DFT results

formula, space group, system, functional, remark, result, experiment
Fe2CoBO5, "P-1, no. 2", -, PBE+U, -, lattice constant a 3.193 Å; cell parameter along the b axis 6.600 Å; c-axis length 10.05 Å, -
AuCu9Ga2, P3m1, +0.8% biaxial strain in the (0001) plane, GGA-PBE, -, lattice constant a 2.751 Å; c-axis length 24.94 Å; theoretical density 9.230 g/cm3; average nearest-neighbour interatomic distance 2.588 Å; shortest bond length from Au to its first coordination sphere 2.751 Å; longest Au bond length in the first coordination shell 2.787 Å, -
MnSeO4, Cmcm, -, GGA-PBEsol, not the ground state, lattice constant a 5.560 Å; cell parameter along the b axis 8.350 Å; c-axis length 6.729 Å; theoretical density 4.207 g/cm3; average nearest-neighbour interatomic distance 1.729 Å, "density = 4.311 g/cm³ (α, NiSO4 type, X-ray density)"
delta-tungsten mononitride, "P-6m2, no. 187", -, GGA-PBE, -, lattice constant a 2.871 Å; c-axis length 2.907 Å; theoretical density 15.83 g/cm3; average nearest-neighbour interatomic distance 2.205 Å, "a = 2.893, c = 2.826 Å (delta, hexagonal), density = 15940 kg/m³ (hexagonal)"
PtNiAl2, "Pmn21, no. 31", (100) plane strained biaxially by +0.5%, GGA-PBE, -, lattice constant a 4.124 Å; cell parameter along the b axis 5.244 Å; c-axis length 5.231 Å; theoretical density 9.034 g/cm3; average nearest-neighbour interatomic distance 2.511 Å; shortest bond length from Pt to its first coordination sphere 2.546 Å, -
NbZrSi2O8, I-4m2, +2.4% uniaxial strain along [001], GGA-PBEsol, -, lattice constant a 6.545 Å; c-axis length 6.060 Å; theoretical density 4.712 g/cm3; average nearest-neighbour interatomic distance 1.717 Å; shortest bond length from Zr to its first coordination sphere 2.122 Å; longest Zr bond length in the first coordination shell 2.275 Å, -
La2Pd2Pb, "P4/mbm, no. 127", -, GGA-PBEsol, -, lattice constant a 7.955 Å; c-axis length 3.844 Å; theoretical density 9.528 g/cm3; average nearest-neighbour interatomic distance 2.925 Å, "a = 7.951, c = 3.934 Å (diffraction)"
GaAl2AsSb2, "Cm, no. 8", -, GGA-PBEsol, -, lattice constant a 14.03 Å; cell parameter along the b axis 4.233 Å; c-axis length 5.975 Å; theoretical density 4.574 g/cm3; average nearest-neighbour interatomic distance 2.527 Å; angle β between the conventional lattice vectors a and c 115.2 deg, -
W2SSe3, P3m1, +1.5% biaxial strain in the (0001) plane, PBE+D3(BJ), -, lattice constant a 3.296 Å; c-axis length 12.55 Å; theoretical density 8.949 g/cm3; average nearest-neighbour interatomic distance 2.504 Å; shortest bond length from S to its first coordination sphere 2.431 Å; longest S bond length in the first coordination shell 2.431 Å, -
PtNiGeSi, "Pmc21, no. 26", (001) plane strained biaxially by -0.5%, GGA-PBEsol, -, lattice constant a 3.499 Å; cell parameter along the b axis 5.865 Å; c-axis length 5.440 Å; theoretical density 10.55 g/cm3; average nearest-neighbour interatomic distance 2.338 Å; shortest bond length from Si to its first coordination sphere 2.326 Å, -
SrPbTi2O6, "Pmm2, no. 25", (010) plane strained biaxially by -1.5%, GGA-PBEsol, -, lattice constant a 3.834 Å; cell parameter along the b axis 7.874 Å; c-axis length 3.937 Å; theoretical density 6.798 g/cm3; average nearest-neighbour interatomic distance 2.033 Å; shortest bond length from Sr to its first coordination sphere 2.650 Å, -
K2NiF4-type rubidium tetrafluoromanganate(II), -, (001) plane strained biaxially by +0.75%, GGA-PBEsol, -, lattice constant a 4.244 Å; c-axis length 13.65 Å; theoretical density 4.076 g/cm3; average nearest-neighbour interatomic distance 2.287 Å; shortest bond length from Mn to its first coordination sphere 2.081 Å; longest Mn bond length in the first coordination shell 2.122 Å, "unstrained Rb2MnF4 (K2NiF4 type, I4/mmm): a = 4.23 Å (single crystal, 300 K, X-ray diffraction), density = 3.987 g/cm³ (X-ray density)"
Pt2Ni3Ge2Si3, "P3m1, no. 156", P = 3 GPa, r²SCAN, -, lattice constant a 3.651 Å; c-axis length 12.86 Å; theoretical density 8.903 g/cm3; average nearest-neighbour interatomic distance 2.379 Å; shortest bond length from Si to its first coordination sphere 2.320 Å; longest Si bond length in the first coordination shell 2.601 Å, -
ordered NiAs0.5Sb0.5, "P-6m2, no. 187", -, GGA-PBEsol, -, lattice constant a 3.762 Å; c-axis length 5.024 Å; theoretical density 8.468 g/cm3; average nearest-neighbour interatomic distance 2.455 Å; shortest bond length from Ni to its first coordination sphere 2.401 Å; longest Ni bond length in the first coordination shell 2.623 Å, -
MgCdZn2O4, "P3m1, no. 156", (0001) plane strained biaxially by -1.5%, GGA-PBE, -, lattice constant a 3.303 Å; c-axis length 11.15 Å; theoretical density 5.223 g/cm3; average nearest-neighbour interatomic distance 2.008 Å; shortest bond length from Mg to its first coordination sphere 1.984 Å; longest Mg bond length in the first coordination shell 2.001 Å, -
HfTiVN3, P3m1, -0.8% biaxial strain in the (11-20) plane, GGA-PBE, doubtful, lattice constant a 3.061 Å; c-axis length 7.316 Å; theoretical density 8.870 g/cm3; average nearest-neighbour interatomic distance 2.123 Å; shortest bond length from V to its first coordination sphere 2.088 Å; longest V bond length in the first coordination shell 2.134 Å, -